Computed values

When CoCuTi₆(100) (space group #139) (4.2 Å film) is calculated with DFT-LDA, the DOS near EF (about ±0.2 eV) is 1.294 states/eV per atom. When MoW₆(101) (space group #139) (9.4 Å film) is calculated with r2SCAN+SOC, the DOS near EF (about ±0.2 eV) is 0.724 states/eV per atom. When Si substituting for Sn in L12 Pd3Sn (space group Pm-3m) (1 in 8) is calculated with r²SCAN, the calculated gap between the highest occupied and lowest unoccupied levels is 0.000 eV. When AgLi₃O₄ (space group #47) is calculated with HISS (remark: doubtful), the calculated bandgap energy is 0.4 eV. When gamma-FeLiO₂(001) (space group #141) (6.1 Å film) is calculated with r²SCAN, the net magnetic moment μ is 1.2 μ_B/atom. When Bi₅La₃Nb (space group #193) is calculated with r²SCAN, the density is 9.563 g/cm^3, the average nearest-neighbour interatomic distance is 3.146 Å, the unit-cell parameter a is 9.808 Å, the unit-cell parameter c is 6.481 Å and the Nb–neighbour distance averaged over the 8 closest atoms is 3.049 Å. We ran DFT-LDA on F₆GeLiRb (space group #149) and found that its Voigt–Reuss–Hill shear modulus is 16.51 GPa, its E_VRH is 43.30 GPa, its C11 is 60.94 GPa, its C12 is 28.13 GPa and its C13 is 26.74 GPa. When the (10-10) surface of IrPt2 (space group P-3m1) (12.0 Å film) is calculated with r²SCAN, the DOS near EF (about ±0.2 eV) is 1.438 states/eV per atom. When CuInSe₂ (space group #5) is calculated with PET-MAD-S 1.6+D3(BJ) (machine-learned potential), the Voigt–Reuss–Hill shear modulus is 15.53 GPa, the E_VRH is 39.29 GPa and the Hill-averaged Poisson ratio is 0.265. In experiments on CuInSe2 (I-42d), the shear modulus is 21.81 GPa (polycrystal, 295 K, from pulse-echo speeds of sound) and the Poisson's ratio is 0.35 (polycrystal, 295 K, from pulse-echo speeds of sound). In experiments on CuInSe2 (chalcopyrite, I-42d), the Young's modulus is 68.8 GPa (ultrasound). When a neutral vacant Zn site (site 2 of 3) in MgO₇Zn₆ (space group #44) (28-atom cell) is calculated with HSE, the calculated widest DOS gap near the Fermi level EF is 1.537 eV, the calculated gap between the highest occupied and lowest unoccupied levels is 0.299 eV, the total magnetic moment per cell is 2 μB and the highest spin moment of any atom is 0.428 μB. We ran HSE on a (110) surface slab of AlIr₂W (about 10 Å thick, with Ag for the outermost Al) (remark: doubtful) and found that its workfunction is 5.0 eV. We ran HSE on Ta replacing Mo (site 1 of 2) in α-MoNiO₄ (space group #12) (1 in 4) (remark: doubtful: it includes the strain energy of another functional's geometry) and found that its substitution energy E_sub is -0.5 eV. We ran r²SCAN on N₄NbTa₂Zr(11-20) (space group #187) (4.5 Å film) and found that its average nearest-neighbour interatomic distance is 2.033 Å, its distance between the top and bottom atomic planes of the slab is 3.034 Å and its minimum distance between any two atoms is 1.960 Å. When the (010) surface of TaRuSi (space group P21/m) (5.6 Å film) is calculated with HSE, the DOS near EF (about ±0.2 eV) is 0.535 states/eV per atom. We ran r²SCAN on AsLaNiRhSn(100) (space group #129) (12.8 Å film) and found that its workfunction is 3.9 eV. We ran HSE on the (100) surface of Au2Cu13 (space group P-1) (10.7 Å film) and found that its calculated bandgap energy is 0.0 eV.